Calculated properties

We ran HSE06 on C14H8Cl2O2 (P2/c) and found that its calculated band-gap energy is 3.53 eV.
We ran GW (G0W0@r²SCAN) on ordered Cd0.5Zn0.5Se (Cm) and found that its calculated band-gap energy is 2.08 eV. Experimentally, Cd0.5Zn0.5Se (alloy, F-43m) has a band gap of 2.1 eV (experimental value quoted from Adachi's 2009 compilation).
We ran HSE06 on YSn2Bi (P4/mmm) and found that its calculated band-gap energy is 0.00 eV.
When Cs2LiCoO4 (Fddd) is calculated with r²SCAN+U, the calculated band-gap energy is 1.19 eV.
We ran HSE06 on BeSeO3·H2O (P212121) and found that its calculated band-gap energy is 6.58 eV.
When C-type VP3O9 is calculated with HSE06, the calculated band-gap energy is 3.33 eV.
We ran r2SCAN on W (Pm-3n) and found that its calculated band-gap energy is 0.00 eV. Experiment gives it a band gap of 0 eV (β, a metal, no gap).
We ran HSE06 on Ho2UO6 (Immm) (remark: 4f levels left out) and found that its calculated band-gap energy is 3.05 eV.
When Ba5Bi2Sb (Pbam) is calculated with HSE06, the calculated band-gap energy is 0.00 eV.
When ScNbSnC (P-3m1) is calculated with HSE06, the calculated band-gap energy is 0.00 eV.
We ran HSE06 on K2TlBO3 (Pmmn) and found that its calculated band-gap energy is 3.49 eV.
We ran r²SCAN+rVV10 on KMnSe2 (P-1) and found that its calculated band-gap energy is 0.37 eV.
We ran r2SCAN on Y2Zn3Al (Imm2) and found that its calculated band-gap energy is 0.00 eV.
We ran HSE06 on Ba4HfTi3O12 (I4mm) and found that its calculated band-gap energy is 3.59 eV.
When Rb2ZrTeS2 (Cmcm) is calculated with HSE06, the calculated band-gap energy is 1.96 eV.
When HfMnCo2Ir2Al2 (P-4m2) is calculated with r2SCAN, the calculated band-gap energy is 0.00 eV.